Simulation summary

GaAl2P3 in Imm2 | GFN1-xTB (tight binding) (remark: without LO-TO splitting) | highest zone-center phonon 386 cm⁻¹
beta-silver iodide | DFT (PBE) (remark: without LO-TO splitting) | highest zone-center phonon 118 cm⁻¹; vs measured: AgI (P63mc): highest zone-centre phonon 112 cm⁻¹ (nanostructure, Raman scattering)
InGaS2, free-standing 2D crystal | DFT-LDA (remark: without LO-TO splitting) | highest zone-center phonon 335 cm⁻¹
HgP2 in P43212 | DFT (PBEsol) (remark: without LO-TO splitting) | highest zone-center phonon 461 cm⁻¹
Li6NBr3 in Fm-3m, at 12 GPa | DFT (PBEsol) (remark: without LO-TO splitting) | highest zone-center phonon 842 cm⁻¹
TaW2 in Fmmm, +0.75% biaxial strain in the (001) plane | r2SCAN meta-GGA (remark: without LO-TO splitting) | highest zone-center phonon 194 cm⁻¹
NaCuAs in P63/mmc | SevenNet-l3i5 (machine-learned potential) (remark: without LO-TO splitting) | highest zone-center phonon 231 cm⁻¹
GaAl2As2Sb in P3m1 | PET-OMAD-S (machine-learned potential) (remark: without LO-TO splitting) | highest zone-center phonon 354 cm⁻¹
In2S3 in Cc | r2SCAN meta-GGA (remark: without LO-TO splitting) | highest zone-center phonon 358 cm⁻¹; vs measured: In2S3 (tetragonal defect spinel, I41/amd): highest zone-centre phonon 367 cm⁻¹ (Raman scattering)
chalcopyrite lithium indium telluride | SevenNet-l3i5 (machine-learned potential) (remark: without LO-TO splitting) | highest zone-center phonon 311 cm⁻¹
ZrTiCo2Sb2 in P-4m2 | PET-OMat-S+D3(BJ) (machine-learned potential) (remark: without LO-TO splitting) | highest zone-center phonon 273 cm⁻¹
B20 RuGe | DFT (PBE) (remark: without LO-TO splitting) | highest zone-center phonon 289 cm⁻¹
CoCu in Pm-3m | MEAM (force field) (remark: without LO-TO splitting) | highest zone-center phonon 244 cm⁻¹
Ga2Al3As5 in I-4m2, +1.6% biaxial strain in the (001) plane | DFT (PBE) (remark: without LO-TO splitting) | highest zone-center phonon 365 cm⁻¹
Fe3Ga in Pm-3m, keeping the Fe3Si lattice | SevenNet-l3i5 (machine-learned potential) (remark: without LO-TO splitting) | highest zone-center phonon 280 cm⁻¹
AuSe2NbO7 in Cmcm | MACE-MPA-0+D3(BJ) (machine-learned potential) (remark: without LO-TO splitting) | highest zone-center phonon 828 cm⁻¹
LaZn3Si2 in P6/mmm | DFT (PBE) (remark: without LO-TO splitting) | highest zone-center phonon 314 cm⁻¹
Ag2BiAsSnS6 in P312 | MACE-MPA-0 (machine-learned potential) (remark: without LO-TO splitting) | highest zone-center phonon 263 cm⁻¹
fluorite-type CoSi2 in Fm-3m, +1% biaxial strain in the (001) plane | GFN1-xTB (tight binding) (remark: without LO-TO splitting) | highest zone-center phonon 333 cm⁻¹
Al4P3Bi in Amm2 | PET-OMAD-S (machine-learned potential) (remark: without LO-TO splitting) | highest zone-center phonon 429 cm⁻¹
InAlN2 in Pmn21 | DFT (PBEsol) (remark: without LO-TO splitting) | highest zone-center phonon 721 cm⁻¹
alpha-platinum dioxide in P-3m1 | PET-MAD-S 1.6+D3(BJ) (machine-learned potential) (remark: without LO-TO splitting) | highest zone-center phonon 566 cm⁻¹; vs measured: highest zone-centre phonon 560 cm⁻¹ (α, Eg, highest of Raman-active modes only, Raman scattering)
CsCl-type ScAl, +4.5% biaxial strain parallel to (111) | DFT (PBEsol) (remark: without LO-TO splitting) | highest zone-center phonon 289 cm⁻¹
silicon diselenide (SiSe2) in I-42d | DFT-LDA (remark: without LO-TO splitting) | highest zone-center phonon 447 cm⁻¹; vs measured: SiSe2 (bulk chain structure of edge-sharing tetrahedra, Ibam): highest zone-centre phonon 515 cm⁻¹ (Raman)
NbW3S8 in P-6m2 | GFN1-xTB (tight binding) (remark: without LO-TO splitting) | highest zone-center phonon 446 cm⁻¹
SiGe2C in P-4m2, +1.5% [100] uniaxial strain | PET-MAD-S 1.6 (machine-learned potential) (remark: without LO-TO splitting) | highest zone-center phonon 579 cm⁻¹
2H-SiC in P63mc, -1.5% biaxial strain in the (0001) plane | CHGNet 0.3.0 (machine-learned potential) (remark: without LO-TO splitting) | highest zone-center phonon 635 cm⁻¹; vs measured: unstrained SiC (3C (zinc blende), F-43m): highest zone-centre phonon 797.5 cm⁻¹ (292 K, FTIR reflectance)
W2MoS9 in Cmmm | PET-MAD-S 1.6 (machine-learned potential) (remark: without LO-TO splitting) | highest zone-center phonon 449 cm⁻¹
BP, sheet | PET-OMat-S (machine-learned potential) (remark: without LO-TO splitting) | highest zone-center phonon 953 cm⁻¹
TaIrV in Pnma | PET-OMat-S (machine-learned potential) (remark: without LO-TO splitting) | highest zone-center phonon 308 cm⁻¹
Ti4CN3 in Pm-3m | GFN1-xTB (tight binding) (remark: without LO-TO splitting) | highest zone-center phonon 531 cm⁻¹
zinc blende gallium nitride, +3% biaxial strain parallel to (001) | DFT (PBE) (remark: without LO-TO splitting) | highest zone-center phonon 494 cm⁻¹; vs measured: unstrained GaN (F-43m): highest zone-centre phonon 552 cm⁻¹